Computed values

BiSbS3 [C2/m, no. 12] was studied in PBE+D3(BJ), where its unit cell dimension a equals 18.35 Å, its b-axis lattice constant equals 3.946 Å, its lattice parameter c equals 6.851 Å, its density ρ equals 5.759 g/cm³, its mean nearest-neighbour (NN) spacing equals 2.710 Å and its β angle of the conventional unit cell equals 97.09 deg.
Within DFT-PBEsol, a neutral Ti monovacancy (VTi) (next to 3 C) in Ti4In2CN [P-3m1, no. 164] (supercell size: 32 atoms, reference: pure elements) is found to have a formation energy of 5.16 eV.
A neutral Ga monovacancy (VGa) (next to 4 Sb) in Ga2AlAsSb2 [Imm2, no. 44] (30-atom simulation cell) was studied in DFT-PBE, where its avg. 1NN radial relaxation around the defect (+ outward, − inward) equals -0.377 Å and its largest host-atom relaxation distance equals 0.392 Å.
Within DFT-r2SCAN, α-quartz SiO2 [P3221] is found to have a calculated min. direct gap of 6.876 eV. Measurements on SiO2 (P42/mnm) find an optical gap of 8.75 eV (single crystal, 290 K, optical absorption threshold).
Within DFT-HSE06, the rock-salt PbSe (110) surface [Fm-3m, no. 225] (thickness t = 17.6 Å) is found to have a calculated min. direct gap of 1.354 eV. Experimentally, bulk PbSe (rocksalt, Fm-3m) has a smallest direct gap of 0.29 eV (300 K).
Within DFT-PBE, Pb substituting for Sb (PbSb) in marcasite-type NiSb2 (1/16 substitution) is found to have a unit cell dimension a of 5.229 Å, a b-axis lattice constant of 6.418 Å, a lattice parameter c of 3.887 Å, an average distance from the dopant site to its 4 nearest neighbors of 2.779 Å and an atomic volume change ΔΩ/Ω_0 of 0.675 %.
Within DFT-r2SCAN, the TiCoNi2Al2 (010) surface [Amm2, no. 38] (thickness t = 4.0 Å) is found to have an average DOS within approximately ±0.2 eV of the Fermi level of 0.689 states/eV per atom.
Zr2TaSi9C12 [P31m, no. 157] was studied in SevenNet-l3i5 (machine-learned potential), where its compression modulus equals 187 GPa.
the Cu2Sb-type Fe2As (100) surface (thickness t = 5.5 Å) was studied in r²SCAN+rVV10, where its vacuum work function equals 4.73 eV.
Within DFT-PBE, the monoclinic CoGe (110) surface (thickness t = 3.6 Å) is found to have a γ_surf of 1.40 J m⁻².
An ultrathin sheet of MgI2 was studied in HSE06+D3(BJ), where its calculated widest gap in the density of states around E_F equals 4.630 eV and its calculated occupied-unoccupied gap equals 4.630 eV.
An ultrathin sheet of ZrSnS2TeSe was studied in DFT-PBEsol, where its mean nearest-neighbour (NN) spacing equals 2.609 Å, its vertical height h between the lowest and highest atoms equals 3.375 Å, its unit cell dimension a equals 7.456 Å, its b-axis lattice constant equals 7.525 Å, its average distance from Se to its 3 nearest neighbors equals 2.718 Å and its average distance from Te to its 3 nearest neighbors equals 2.949 Å.